According to DFT (LDA), monoclinic Sc₄AsS₄ (space group C2/m, #12) has an atomic volume of 19.1 Å3/atom.
According to r2SCAN+D3(BJ), Bi6S2Se2Te5 (space group C2/m) has an atomic volume of 32.2 Å3/atom.
At the DFT-PBEsol level, monoclinic HfZr₂PdNi₃Sb₄ (space group Pm, #6) (-0.8% biaxial strain in the (001) plane) shows an atomic volume of 18.7 Å3/atom.
At the SevenNet-0 (machine-learned potential) level, cubic BaSrMnSbO₆ (space group F-43m, #216) shows an atomic volume of 13.5 Å3/atom.
According to DFT-PBEsol, TaAg2Cu (space group P4/mmm) has an atomic volume of 15.4 Å3/atom.
According to hybrid DFT (HSE06), SnGe2C4Si (space group Aem2) has an atomic volume of 12.3 Å3/atom.
According to DFT-PBEsol, tetragonal CoAg₇ (space group I4/mmm, #139) has an atomic volume of 16.0 Å3/atom.
According to hybrid DFT (HSE06), L12 Pt3Sn (space group Pm-3m) has an atomic volume of 16.2 Å3/atom. In experiments on Pt3Sn (Pm-3m), the volume is 16.00 Å³/atom (diffraction).